{"compound": "BaIn4", "space_group": "I4/mmm", "method": "DFT (PBEsol)", "density of electronic states g(E) within roughly 0.2 eV on either side of the Fermi level [states/eV per atom]": 0.260, "intraband plasma frequency ωp (isotropic average) [eV]": 3.681, "basal-plane Drude plasma energy ħω_p [eV]": 4.103, "ωp ∥ c [eV]": 2.642, "direction-averaged ρλ [10⁻¹⁶ Ω m²]": 33.03, "ρ0λ within the basal plane [10⁻¹⁶ Ω m²]": 27.81}
{"compound": "GaAlN₂", "space_group": "R3̄m", "method": "HSE06 hybrid DFT", "calculated Eg [eV]": 3.73}
{"compound": "rock-salt barium telluride", "space_group": "Fm3̄m", "system": "[110] axis strained uniaxially by -0.75%", "method": "PBE+D3(BJ)", "mean atomic volume [Å³ per atom]": 42.2, "measured": "unstrained BaTe (Fm-3m): volume 42.62 Å³/atom (diffraction)"}
{"compound": "ZrWC", "space_group": "P3m1", "method": "DFT (PBEsol)", "remark": "doubtful", "electrical resistivity at 300 K [μΩ-cm]": 144.1}
{"compound": "Zr₂RuSi", "space_group": "P6₃/mmc", "method": "AM05", "mean atomic volume [Å³ per atom]": 18.3}
{"compound": "Li2O", "space_group": "Fm-3m", "system": "-1% biaxial strain in the (001) plane", "method": "PET-OMAD-S (machine-learned potential)", "isotropic average of the lattice thermal conductivity tensor at 300 K [W/(m K)]": 20.90, "κL (⊥ c, 300 K) [W/(m K)]": 20.55, "phonon thermal conductivity along the c-axis at 300 K [W/(m K)]": 21.62, "Tr(κL)/3 at 300 K with zero isotopic mass variance [W/(m K)]": 21.59}
{"compound": "NbTa2", "space_group": "P-3m1", "method": "DFT (PBEsol)", "stiffness matrix element C13 [GPa]": 158.7, "stiffness matrix element C33 [GPa]": 285.2, "stiffness matrix element C44 [GPa]": 63.79, "intraband plasma frequency ωp (isotropic average) [eV]": 7.174, "basal-plane Drude plasma energy ħω_p [eV]": 7.081, "ωp ∥ c [eV]": 7.357}
{"compound": "lithium fluoride", "space_group": "Fm3̄m", "system": "external pressure of 3 GPa", "method": "GLLB-SC", "remark": "doubtful", "directionally averaged hole effective mass (harmonic mean) [mₑ]": 2.778}
{"compound": "Ba₂NCl", "space_group": "R3̄m", "method": "vdW-DF2", "minimum optical phonon frequency ω_min at the Γ point (imaginary modes negative) [1/cm]": 68.22}
{"compound": "parascandolaite (potassium magnesium fluoride)", "method": "DFT (PBE)", "Poisson's ratio νH in the Hill approximation": 0.234, "polycrystalline longitudinal elastic wave velocity vl [km s⁻¹]": 6.423, "polycrystalline transverse sound velocity [km s⁻¹]": 3.786, "elastic Debye temperature θD [K]": 527.3, "measured": "Poisson's ratio 0.234 (cubic perovskite, 298 K, Hill average of single-crystal elastic constants, ultrasonic pulse), longitudinal speed of sound 6.683 km/s (perovskite, single crystal, 298 K, Hill average of single-crystal constants, ultrasonic pulse), transverse speed of sound 3.87 km/s (perovskite structure, polycrystal), Debye temperature 570 K (120 K, from elastic constants, VRH average of Reshchikova's)"}
{"compound": "NaNCS", "space_group": "R3m", "method": "DFT (PBEsol)", "calculated Eg [eV]": 3.66}
{"compound": "cubic barium fluoride", "system": "[110] axis strained uniaxially by -1.5%", "method": "DFT (PBE)", "calculated Eg [eV]": 6.79, "measured": "unstrained BaF2 (Fm-3m): band gap 10.6 eV"}
{"compound": "hcp Re", "space_group": "P63/mmc", "system": "at 7.5 GPa", "method": "EAM (force field)", "mean atomic volume [Å³ per atom]": 14.4, "measured": "Re (P63/mmc) at ambient pressure: volume 14.71 Å³/atom (diffraction)"}
{"compound": "wurtzite boron phosphide", "method": "rVV10", "mean atomic volume [Å³ per atom]": 11.9, "measured": "BP (F-43m): volume 11.68 Å³/atom (diffraction)"}
{"compound": "AlB2-type LuB2", "space_group": "P6/mmm", "method": "DFT (PBE)", "mean atomic volume [Å³ per atom]": 11.2, "measured": "volume 11.26 Å³/atom (diffraction)"}
{"compound": "SnSi3", "space_group": "P3m1", "method": "PET-OMAD-S (machine-learned potential)", "B0 [GPa]": 70}